Simulation summary

(100)-oriented LaRu2SiAs surface (I4mm), 10.5 Å film by HSE => density of states within about 0.2 eV of the Fermi level 0.307 states/eV per atom
La2C2N4O (C2/c) by HSE => lattice constant a 13.50 Å, lattice constant b 6.250 Å, lattice constant c 6.120 Å [experiment: a = 13.53, b = 6.25, c = 6.102 Å (single crystal, single-crystal X-ray diffraction, on the paper's own axes)]
(11-20)-oriented UBi2O6 surface (P-3m1), 3.9 Å film by MACE-MPA-0 (machine-learned potential) => surface energy 0.23 J/m²
PtTeCl2 (P-1) by r2SCAN+rVV10 (remark: doubtful: two programs disagree under rev-vdW-DF2) => hole mass (harmonic mean over directions) 1.291 m_e